Computed values

Y3Sc4N7 (Cm), -1% equibiaxial strain in (001) by r2SCAN => average volume per atom 13 Å³/atom
Mn5Pt2Pd3 (P2/m), +3.6% equibiaxial strain in (010) by SevenNet-0 (machine-learned potential) => average volume per atom 16 Å³/atom
Ga2TeSe (R3m), -2% equibiaxial strain in (0001) by LDA => average volume per atom 26 Å³/atom
SnOS (P2_13), under uniaxial strain of +1% in the [110] direction by PBE => average volume per atom 16 Å³/atom
In2GaAlAs4 (P3m1) by LAK => average volume per atom 27 Å³/atom
Co (Im-3m) by MEAM (force field) => average volume per atom 11 Å³/atom; vs observed: Co (Fm-3m): volume 11.13 Å³/atom (291 K, diffraction)
InGaN2 (P4/mmm) by r2SCAN+rVV10 => average volume per atom 11 Å³/atom
PdPtS2 (Pmm2) by PBE => average volume per atom 19 Å³/atom